{"formula": "gamma′-Fe4N", "sg": "Pm-3m", "lab value": "a = 3.8 Å (γ' (cubic))", "xc": "r²SCAN-L", "lattice constant a [Å]": 3.801}
{"formula": "CrB-type NiB", "lab value": "formation enthalpy = -46 kJ/mol (quoted from thermochemical reference data)", "xc": "vdW-DF2", "formation energy [eV per atom]": -0.04}
{"formula": "AuBe5-type ZrNi₅", "sg": "F4̄3m, cubic", "xc": "vdW-DF-cx", "volume [Å³ per atom]": 12.1}
{"formula": "cubic Pd₂HfIn", "sg": "Fm3̄m, cubic", "xc": "BLYP", "formation energy [eV per atom]": -0.61}
{"formula": "pseudo-hollandite TlCr₅Se₈", "lab value": "volume = 20.76 Å³/atom (diffraction)", "xc": "HSE06", "volume [Å³ per atom]": 21.9}
{"formula": "cubic BaSnO₃", "lab value": "longitudinal speed of sound = 6.373 km/s (ceramic, 95% dense, ultrasonic pulse-echo), transverse speed of sound = 3.81 km/s (at 95% of the theoretical density, at room temperature, by ultrasonic pulse-echo, on a sintered polycrystal), Debye temperature = 497 K (cubic, single crystal, calorimetric, undoped, flux-grown, specific heat)", "xc": "LAK", "longitudinal speed of sound [km/s]": 6.53, "transverse speed of sound [km/s]": 3.89, "Debye temperature [K]": 526}
{"formula": "clausthalite (PbSe)", "lab value": "static permittivity = 206 (NaCl type, 300 K)", "xc": "r2SCAN", "static dielectric constant": 412.0}
{"formula": "monoclinic Bi₄O₃(BO₃)₂", "sg": "P2₁/c, monoclinic", "lab value": "volume = 13.55 Å³/atom (diffraction)", "xc": "HSEsol", "volume [Å³ per atom]": 13.3}
{"formula": "rock-salt LiBr", "sg": "Fm-3m", "lab value": "a = 5.5 Å (rock-salt, powder X-ray diffraction)", "xc": "PBE+D3", "lattice constant a [Å]": 5.379}
{"formula": "tetragonal HoAu₂", "sg": "I4/mmm, tetragonal", "lab value": "volume = 20.15 Å³/atom (diffraction)", "xc": "LAK", "volume [Å³ per atom]": 21.8}
{"formula": "trigonal Rb₃Sb₂Br₉", "sg": "P3̄m1, trigonal", "case": "based on the r²SCAN-rVV10 crystal structure", "lab value": "optical gap = 2.48 eV", "xc": "G₀W₀@HSE06", "calculated least direct gap [eV]": 3.31}
{"formula": "Heusler Ru₂MnGa", "sg": "Fm3̄m, cubic", "xc": "r²SCAN+rVV10", "spin moment of Mn [μB]": 2.98}
{"formula": "spinel MnFe2O4", "sg": "Fd-3m", "lab value": "bulk modulus = 185 GPa (spinel)", "xc": "PET-OMat, Reuss's bound at 300 K, on a structure that the potential relaxed and DFT didn't", "bulk modulus [GPa]": 147}
{"formula": "cubic GdN", "sg": "Fm3̄m, cubic", "lab value": "formation enthalpy = -331 kJ/mol (rock salt)", "xc": "vdW-DF3-opt2", "formation energy [eV per atom]": -1.79}
{"formula": "rutile-type CoF₂", "lab value": "volume = 11.69 Å³/atom (diffraction)", "xc": "PBE", "volume [Å³ per atom]": 12.0}
{"formula": "Cs2HfF6", "sg": "P-3m1", "xc": "BEEF-vdW", "remark": "without LO-TO splitting", "highest zone-center phonon frequency [cm⁻¹]": 557}
{"formula": "orthorhombic LiMgVO₄", "sg": "Cmcm, orthorhombic", "lab value": "static permittivity = 9.1 (microwave dielectric measurement)", "xc": "r²SCANh", "static dielectric constant": 8.8}
{"formula": "Heusler Co₂MnGe", "lab value": "ordered moment = 0.75 μB (for Co, spin moment, neutron scattering), ordered moment = 3.61 μB (for Mn, spin moment, neutron scattering)", "xc": "r²SCANh", "spin moment of Co [μB]": 1.06, "spin moment of Mn [μB]": 3.38}
{"formula": "CsCl-type CsI", "sg": "Pm3̄m, cubic", "lab value": "bulk modulus = 12.4 GPa (single crystal, 295 K, from single-crystal elastic constants)", "xc": "B3LYP", "bulk modulus [GPa]": 9}
{"formula": "rock-salt YbSe", "xc": "RPBE", "elastic constant C33 [GPa]": 109, "elastic constant C44 [GPa]": 27.1, "elastic constant C66 [GPa]": 27.1}
{"formula": "β-MnS", "sg": "F-43m", "xc": "r²SCAN0", "calculated least direct gap [eV]": 4.64}
{"formula": "wurtzite BeO", "sg": "P63mc", "lab value": "shear modulus = 165 GPa (293 K, polycrystal average from single-crystal data), Young's modulus = 345 GPa (ceramic, 99.5% pure), Poisson's ratio = 0.26 (ceramic), C11 = 470 GPa (bromellite, 298 K), C12 = 126.5 GPa (wurtzite, 298 K, ultrasonic), C13 = 88.5 GPa (wurtzite, 298 K, ultrasonic)", "xc": "LDA", "isotropic shear modulus [GPa]": 163, "isotropic Young's modulus [GPa]": 397, "isotropic Poisson's ratio": 0.215, "elastic constant C11 [GPa]": 464, "elastic constant C12 [GPa]": 135, "elastic constant C13 [GPa]": 96.1}
{"formula": "L12 Fe₃Pt", "sg": "Pm3̄m, cubic", "lab value": "saturation moment per atom = 2.24 μB (Cu3Au type, 0 K, ordered state)", "xc": "B3LYP", "net magnetic moment [μB per atom]": 2.40}
{"formula": "Sc3CrO6", "sg": "R-3", "xc": "BLYP", "remark": "the highest of several in any direction", "LO phonon at Γ [cm⁻¹]": 681}
{"formula": "marcasite-type FeSe₂", "sg": "Pnnm, orthorhombic", "xc": "B3LYP", "net magnetic moment [μB per atom]": 0.00}
{"formula": "Na2IrO3", "sg": "C2/m", "xc": "vdW-DF2", "remark": "without LO-TO splitting", "highest zone-center phonon frequency [cm⁻¹]": 496}
{"formula": "hexagonal close-packed Zn", "lab value": "C33 = 63.47 GPa (hcp, single crystal, 295 K, adiabatic), C44 = 38.3 GPa (hcp), C66 = 63.6 GPa (hexagonal, single crystal, 298 K)", "xc": "vdW-DF2", "remark": "it relaxed far from the starting structure", "elastic constant C33 [GPa]": 20.3, "elastic constant C44 [GPa]": 4.7, "elastic constant C66 [GPa]": 31.4}
{"formula": "CdI2-type VCl₂", "sg": "P3̄m1, trigonal", "lab value": "formation enthalpy = -110 kcal/mol, or -1.59 eV/atom (CdI2 type, 298 K)", "xc": "PBE", "formation energy [eV per atom]": -1.23}
{"formula": "PbCrO4", "sg": "P21/c", "xc": "LDA", "elastic constant C33 [GPa]": 95.0, "elastic constant C44 [GPa]": 29.0, "elastic constant C66 [GPa]": 18.6}
{"formula": "antifluorite K₂Te", "lab value": "volume = 46.50 Å³/atom (diffraction)", "xc": "PBE0", "volume [Å³ per atom]": 45.7}
{"formula": "scheelite-type CaMoO₄", "sg": "I4₁/a, tetragonal", "xc": "r2SCAN", "electronic permittivity": 3.74}
{"formula": "monoclinic KEuPSe₄", "sg": "P2₁/m, monoclinic", "lab value": "volume = 29.30 Å³/atom (173 K, diffraction)", "xc": "PBE", "volume [Å³ per atom]": 30.5}